- Mo2Co (I4/mcm): HSE06 lowest optical-branch frequency at the BZ center (negative for an imaginary mode) -35.57 cm-1
- SrSnSSe (P4/mmm): PET-OMat-S (machine-learned potential) lowest optical-branch frequency at the BZ center (negative for an imaginary mode) -112.1 cm-1
- double perovskite Ca3WO6, (100)-plane biaxial strain: +2.4%: PET-OMat-S (machine-learned potential) lowest optical-branch frequency at the BZ center (negative for an imaginary mode) 73.77 cm-1
- ordered Zr3ZnAl0.5In1.5 (I4mm): r2SCAN lowest optical-branch frequency at the BZ center (negative for an imaginary mode) 77.89 cm-1
- chalcopyrite ZnSnP2, uniaxial strain ∥ [110]: +3%: r2SCAN lowest optical-branch frequency at the BZ center (negative for an imaginary mode) 86.61 cm-1, directionally averaged lattice thermal conductivity κL at 300 K 31.86 W m-1 K-1, phonon thermal conductivity perpendicular to the c-axis at 300 K 31.43 W m-1 K-1, c-axis κ_lat at 300 K 32.73 W m-1 K-1, average κL at 300 K (isotopically pure) 35.90 W m-1 K-1 [observed: unstrained ZnSnP2 (I-42d): thermal conductivity 4.2 W/(m K) (polycrystal, 300 K, flash thermal diffusivity)]
- La3Hg2 (I4/mmm): PBEsol lowest optical-branch frequency at the BZ center (negative for an imaginary mode) 34.42 cm-1
- Pd5In (R32): PET-MAD-S 1.6 (machine-learned potential) lowest optical-branch frequency at the BZ center (negative for an imaginary mode) 72.21 cm-1
- Zn4Hg2Se2TeS3 (C2): PBEsol lowest optical-branch frequency at the BZ center (negative for an imaginary mode) 26.22 cm-1
- ordered Sn0.25Ge0.75Se0.75Te0.25 (Pm): rVV10 lowest optical-branch frequency at the BZ center (negative for an imaginary mode) 26.35 cm-1
- ordered Ga0.8Al0.2P0.6As0.4 (R3m): GFN1-xTB (tight binding) lowest optical-branch frequency at the BZ center (negative for an imaginary mode) 40.20 cm-1
- anti-CdI2-type Ti2O, uniaxially strained by +2% along [1-100], zero transverse strain: HISS lowest optical-branch frequency at the BZ center (negative for an imaginary mode) 187.0 cm-1
- Sc2S (P-3m1): SevenNet-l3i5 (machine-learned potential) lowest optical-branch frequency at the BZ center (negative for an imaginary mode) 140.7 cm-1
- SrBeSbH (P3m1): HSE06 lowest optical-branch frequency at the BZ center (negative for an imaginary mode) 121.7 cm-1
- CsHS (P2_1/m): r2SCAN lowest optical-branch frequency at the BZ center (negative for an imaginary mode) 21.88 cm-1, average high-frequency dielectric constant 2.689, directionally averaged long-wavelength refractive index 1.640
- WSi3C4 (Amm2), (001)-plane biaxial strain: -3%: MACE-MPA-0 (machine-learned potential) lowest optical-branch frequency at the BZ center (negative for an imaginary mode) 136.1 cm-1
- Ba2LuAsO6 (Fm-3m): r2SCAN lowest optical-branch frequency at the BZ center (negative for an imaginary mode) 127.4 cm-1, average high-frequency dielectric constant 4.209, directionally averaged long-wavelength refractive index 2.052, double refraction (ne − no) 0.000
- C15 NbCo2, uniaxial strain ∥ [111]: +2%: r2SCAN lowest optical-branch frequency at the BZ center (negative for an imaginary mode) -81.11 cm-1
- ordered Zr0.5Ti0.5Te2 (C2/m), under 3 GPa pressure: r²SCAN+D3(BJ) lowest optical-branch frequency at the BZ center (negative for an imaginary mode) 73.25 cm-1
- Ta6Nb (R-3): r2SCAN lowest optical-branch frequency at the BZ center (negative for an imaginary mode) 80.88 cm-1
- L12 CoPt3, +3.6% shear deformation between [110] and [001]: PBEsol lowest optical-branch frequency at the BZ center (negative for an imaginary mode) 114.2 cm-1
- TiV2CN2 (P3m1): r2SCAN lowest optical-branch frequency at the BZ center (negative for an imaginary mode) 191.6 cm-1
- TiSi2-type TiGe2, uniaxially strained by -1.5% along [001], zero transverse strain: r2SCAN lowest optical-branch frequency at the BZ center (negative for an imaginary mode) 98.62 cm-1
- Mg4Ag3In (P4/mmm): PET-OMAD-S (machine-learned potential) lowest optical-branch frequency at the BZ center (negative for an imaginary mode) 49.50 cm-1
- ordered Ga0.5Al0.5As0.5Sb0.5 (R3m), +4.5% shear deformation between [11-20] and [0001]: PBEsol lowest optical-branch frequency at the BZ center (negative for an imaginary mode) 37.42 cm-1